Computed values

TiO2 (P3121), at 5 GPa
functional: PET-OMat-S (machine-learned potential)
cell volume per atom: 14.3 Å3/atom
measured: TiO2 (P42/mnm) at ambient pressure: volume 10.41 Å³/atom (diffraction)

ScTaC2 (P63/mmc)
functional: DFT (PBE)
average DOS within approximately ±0.2 eV of the Fermi level: 0.143 states/eV per atom

BiSbS3, free-standing 2D crystal, cell parameters taken from BiSbSe3
functional: DFT (PBEsol)
lowest zone-centre optic mode frequency (negative when imaginary): 43.88 cm-1

cubic BiFeO3
functional: revPBE
formation energy: -0.99 eV/atom